In2GeTe (I-42d) | r2SCAN+rVV10 | computed minimum direct band gap 0.24 eV
PTO (PbTiO3) (#148) | HSE06 hybrid DFT | computed minimum direct band gap 3.71 eV
ScIn3O6 (#73) | r2SCAN meta-GGA | computed minimum direct band gap 2.42 eV
CoAs2 (P21/c), no spin | r2SCAN+rVV10 | computed minimum direct band gap 0.29 eV; vs lab value: CoAs2 (P21/c): band gap = 0.35 eV (thermal gap, approximate)
InRhTiO5 (P21/c) | r2SCAN meta-GGA | computed minimum direct band gap 1.67 eV
Ba2MnAuTe2F3 (#12) | HSE06 hybrid DFT | computed minimum direct band gap 1.90 eV
BeSnAsP (Cc) | HSE06 hybrid DFT | computed minimum direct band gap 1.55 eV
CrWF7 (#2) | r2SCAN+U+rVV10 | computed minimum direct band gap 1.66 eV
yttrium thiophosphate (YPS4) (#14) | HSE06 hybrid DFT | computed minimum direct band gap 3.45 eV
CsPbBi (P212121) | HSE06 hybrid DFT | computed minimum direct band gap 1.33 eV | bandgap calculated with spin–orbit coupling (SOC) 1.08 eV
Na5Y3Bi2O10 (#12) | HSE06 hybrid DFT | computed minimum direct band gap 3.68 eV | bandgap calculated with spin–orbit coupling (SOC) 3.07 eV
NaMgSi3N5 (#4) | r2SCAN meta-GGA | computed minimum direct band gap 4.46 eV
scandium thiophosphate (ScPS4) (#2), without spin polarization | r2SCAN+rVV10 | computed minimum direct band gap 2.46 eV
gallium antimonate (GaSbO4) (#113) | HSE06 hybrid DFT | computed minimum direct band gap 2.96 eV | bandgap calculated with spin–orbit coupling (SOC) 2.96 eV
zinc titanium nitride (ZnTiN2) (#166) | HSE06 hybrid DFT | computed minimum direct band gap 2.30 eV
Ca2Bi2SiO4(PO4)2 (#1) | HSE06 hybrid DFT | computed minimum direct band gap 4.62 eV
Y2Cr3S12 (P-1) | HSE06 hybrid DFT | computed minimum direct band gap 0.91 eV
CaAl3P3 (#186) | r2SCAN meta-GGA | computed minimum direct band gap 1.92 eV
cesium metaphosphate (CsPO3) (#28) | r2SCAN0 | computed minimum direct band gap 8.01 eV | density 3.65 g cm⁻³
Ba2WS5 (#19) | r2SCAN meta-GGA | computed minimum direct band gap 1.07 eV
PdHf2O6 (#136) | r2SCAN meta-GGA | computed minimum direct band gap 1.30 eV
GaAl3O6 (P-1) | HSE06 hybrid DFT | computed minimum direct band gap 5.95 eV | density 4.27 g cm⁻³ | decomposition energy (negative if stable) 11 meV atom⁻¹; vs lab value: GaAl3O6 (alloy, R-3c): band gap = 7.88 eV (film, XPS energy-loss onset)
rhombohedral holmium oxyfluoride | HSE06 hybrid DFT (remark: 4f levels left out) | computed minimum direct band gap 6.79 eV
Ni2NbO5 (#2) | r2SCAN+U | computed minimum direct band gap 1.11 eV
Ni2TiSiO6 (#2) | r2SCAN+U | computed minimum direct band gap 2.99 eV
CuNi2O3 (C2/m) | r2SCAN+U | computed minimum direct band gap 1.47 eV
calcium uranate (CaUO4) (#29) | r2SCAN meta-GGA | computed minimum direct band gap 2.34 eV
ScAlSiO5 (Pnma) | r2SCAN meta-GGA | computed minimum direct band gap 5.03 eV
Ba2V3(PF6)F18 (#148) | HSE06 hybrid DFT | computed minimum direct band gap 5.07 eV | density 1.41 g cm⁻³ | decomposition energy (negative if stable) 22 meV atom⁻¹
YMg3AsP2 (C2/m) | r2SCAN+rVV10 | computed minimum direct band gap 1.54 eV
double perovskite Nd2CoMnO6 | HSE06 hybrid DFT (remark: 4f levels left out) | computed minimum direct band gap 3.32 eV
CmSI (#14) | HSE06 hybrid DFT | computed minimum direct band gap 3.14 eV